{"compound": "chlorargyrite (AgCl)", "system": "+0.8% uniaxial strain along [111]", "lab value": "unstrained AgCl (Fm-3m): volume 21.33 Å³/atom (diffraction)", "method": "PET-OMAD-S (machine-learned potential)", "volume [Å³ per atom]": 20.2}
{"compound": "Ti2TaAl3", "space_group": "Pmmm", "method": "GGA-PBEsol", "remark": "without LO-TO splitting", "highest zone-center phonon frequency [cm⁻¹]": 325}
{"compound": "Ta2TiSiC4", "space_group": "P3m1", "method": "PET-OMAD-S (machine-learned potential)", "elastic constant C44 [GPa]": 60.47, "Poisson's ratio (Hill average)": 0.326, "longitudinal speed of sound in a polycrystal [km/s]": 6.159, "transverse speed of sound in a polycrystal [km/s]": 3.128, "elastic Debye temperature [K]": 446.0}
{"compound": "BaSr5SSe3Te2", "space_group": "Cm", "method": "HSE", "calculated smallest direct gap [eV]": 2.734}
{"compound": "rutile VO2", "space_group": "P42/mnm", "method": "SevenNet-l3i5 (machine-learned potential)", "remark": "doubtful: it relaxed to a cell whose proportions differ from the given one's by over 8%", "lowest optical phonon at the zone centre (negative if imaginary) [cm⁻¹]": 124.6}
{"compound": "SbSeCl", "space_group": "C2/m", "system": "+1% biaxial strain in the (100) plane", "method": "PET-MAD-S 1.6+D3(BJ) (machine-learned potential)", "volume [Å³ per atom]": 27.6}
{"compound": "CsNaHgTe₂", "space_group": "No. 119", "method": "WC", "formation energy [eV per atom]": -0.73}
{"compound": "ZnCdSi₂As₄", "space_group": "No. 82", "method": "GGA-PBEsol", "remark": "without LO-TO splitting", "highest zone-center phonon frequency [cm⁻¹]": 390}